DFT results

formula & space group & system & observed & functional & remark & result \\
\hline
Mo6SbTe8 & R-3 & - & - & r2SCAN & - & density of states within about 0.4 eV of the Fermi level 0.398 states/eV per atom \\
Sr2HfSnO6 & I4/m, tetragonal & in the Sr2RuSnO6 lattice & - & RPBE & - & calculated band gap 4.0 eV \\
TiSiC2 & P3m1, trigonal & - & - & PET-OMAD-S (machine-learned potential) & - & elastic constant C44 49.34 GPa; Poisson's ratio (Hill average) 0.309; longitudinal speed of sound in a polycrystal 8.987 km/s; transverse speed of sound in a polycrystal 4.727 km/s; elastic Debye temperature 695.2 K \\
LuCo3P2 & P6/mmm & - & - & PET-OMat-S (machine-learned potential) & - & elastic constant C44 68.59 GPa; Poisson's ratio (Hill average) 0.287; longitudinal speed of sound in a polycrystal 5.716 km/s; transverse speed of sound in a polycrystal 3.123 km/s; elastic Debye temperature 442.6 K \\
anticotunnite lithium sulfide & - & - & - & HSE06@PBE & - & calculated band gap 4.9 eV \\
yttrium orthoaluminate & C2/m, monoclinic & - & - & PBE & doubtful & hole mass (harmonic mean over directions) 1.354 m_e \\
lithium indium oxide & Pna21, orthorhombic & at p = 4 GPa & - & PBE0@PBE & - & calculated smallest direct gap 3.790 eV \\
cubic strontium fluoride & Fm-3m, cubic & biaxially strained by -2.25% in the (001) plane & unstrained SrF2 (Fm-3m): volume = 16.26 Å³/atom (diffraction) & LDA & - & volume 15 Å³ per atom \\
ZrVS4 & - & sheet & - & LDA & - & net magnetic moment 0.2 μB per atom \\
titanium dioxide (anatase) & - & - & smallest direct gap = 3.5 eV (anatase) & PBE & - & calculated smallest direct gap 2.425 eV \\
TiIn3O6 & R3, rhombohedral & - & - & PBE & - & formation energy -1.9 eV per atom \\
tetragonal bismuth oxybromide & - & +1.5% [100] uniaxial strain, lateral dimensions fixed & - & r2SCAN+D4 & - & energy relative to the unstrained cell 1.680 meV/atom; uniaxial stress, positive in tension 1.816 GPa \\